Computed values

PBEsol+D3 run on tetragonal Br6Cs2PbSn in No. 83, pressurized to 4 GPa finished: calculated smallest direct gap = 0.441 eV
LDA run on monoclinic HfS2Se2Zr in No. 6, uniaxial [010] strain of +0.8% finished: calculated smallest direct gap = 0.526 eV
HSE06@PBE run on KLiTa2O6 in R3 finished: calculated smallest direct gap = 4.459 eV
HSE06@PBE run on ZnCdTa2O7 in Imma finished: calculated smallest direct gap = 3.797 eV
r2SCAN0 run on monoclinic InO6Sc3 in No. 8 finished: calculated smallest direct gap = 6.346 eV
B3LYP run on monoclinic AlGaO6Sc2 in No. 8 finished: calculated smallest direct gap = 4.945 eV
GGA-PBEsol run on rhombohedral HfLi8O6 in No. 148, pressurized to 6 GPa finished: calculated smallest direct gap = 5.860 eV
GW (G0W0@PBEsol) run on monoclinic BaO2STi in No. 6, uniaxial [010] strain of -1.6% finished: calculated smallest direct gap = 3.433 eV
GGA-PBEsol run on cubic perovskite lead metastannate finished: calculated smallest direct gap = 2.491 eV [expt.: PbSnO3 (Fd-3m): band gap = 2.8 eV (powder, UV-vis diffuse reflectance)]
LDA run on trigonal C5Ge in No. 156, biaxially strained by +2.4% in the (0001) plane, cell otherwise fixed finished: calculated smallest direct gap = 3.085 eV
LDA run on ZnSnO2 in P4mm finished: calculated smallest direct gap = 1.782 eV
PBE0 run on trigonal Hf2Se6Zr in No. 164, -1.2% isotropic strain within the (0001) plane finished: calculated smallest direct gap = 2.438 eV
GGA-PBE run on orthorhombic tungstic oxide in No. 63, biaxially strained by +2.4% in the (010) plane, cell otherwise fixed finished: calculated smallest direct gap = 1.407 eV [expt.: unstrained WO3 (P21/c): smallest direct gap = 3.5 eV (direct optical gap, photoelectrochemical)]
PBE0@PBE run on monoclinic antimony(III) sulfide in No. 12 finished: calculated smallest direct gap = 2.191 eV [expt.: Sb2S3 (Pnma): smallest direct gap = 1.72 eV (single crystal, optical absorption)]
HSE06 run on monoclinic AuH2KO2 in No. 6, in the KAgH2O2 lattice finished: calculated smallest direct gap = 2.272 eV
rev-vdW-DF2 run on orthorhombic B5In3N8 in No. 25 finished: calculated smallest direct gap = 0.328 eV
GGA-PBE run on trigonal AlN3ScY in No. 156 finished: calculated smallest direct gap = 1.516 eV
GW (G0W0@LDA) run on tetragonal barium titanium oxide finished: calculated smallest direct gap = 3.820 eV [expt.: smallest direct gap = 3.05 eV (298 K, optical absorption)]
LAK run on Sr2Fe2OS2F2 in I4/mmm, spins alternating (101) planes finished: calculated smallest direct gap = 1.164 eV
rSCAN run on monoclinic GeMg2N4Si in No. 7, +2% strain along [100], no Poisson relaxation finished: calculated smallest direct gap = 4.225 eV
LDA run on gallium(II) sulfide, atomically thin sheet finished: calculated smallest direct gap = 2.806 eV
HSE06 run on trigonal F12GaRb4V in No. 164, uniaxial [0001] strain of -1.5% finished: calculated smallest direct gap = 2.746 eV
HSE06@PBE run on trigonal ordered Mg0.25Zn0.75O in No. 156 finished: calculated smallest direct gap = 3.088 eV [expt.: Mg0.25Zn0.75O (alloy, P63mc): band gap = 3.83 eV (film, optical absorption)]
r²SCAN run on rhombohedral AlGa2LuO6 in No. 146 finished: calculated smallest direct gap = 4.074 eV